Calculated properties

magnesium germanium nitride (R3m) (+1% equibiaxial strain in (101̄0)) was studied in r2SCAN, where its volume equals 12 Å³ per atom.

SnAl₄Pt (P4/mmm) was studied in rev-vdW-DF2, where its volume equals 20 Å³ per atom.

Within r2SCAN, AlBN₂ (P4̄m2) (at 5 gigapascals) is found to have a volume of 8 Å³ per atom.

Within HSE06, CoGaAl2 (Cmcm) is found to have a volume of 14 Å³ per atom.

Within PBEsol, magnesium acetylide (P4₂/mnm) (-0.5% equibiaxial strain in (001)) is found to have a volume of 12 Å³ per atom.

CuPtSb₂ (P3̄m1) was studied in WC, where its volume equals 20 Å³ per atom.

GaZr₄C₂S (P6̄m2) was studied in AM05, where its volume equals 16 Å³ per atom.

Al₃P₂As (Imm2) was studied in PBEsol, where its volume equals 21 Å³ per atom.

H₄NF (P6₃mc) (at 6 gigapascals) was studied in HSE06, where its volume equals 8 Å³ per atom. In the lab, H4NF (P63mc) at ambient pressure shows a volume of 10.17 Å³/atom (diffraction).

CrHfWN3 (P3m1) was studied in r2SCAN, where its volume equals 10 Å³ per atom.

Within r2SCAN+D3(BJ), 1T-TaSe2 (P-3m1) (-0.8% uniaxial strain along [11-20]) is found to have a volume of 22 Å³ per atom. As measured, unstrained TaSe2 (P63/mmc) has a volume of 21.67 Å³/atom (diffraction).

La2Y2Sn2O (I4/mmm) was studied in SevenNet-l3i5 (machine-learned potential), where its volume equals 27 Å³ per atom.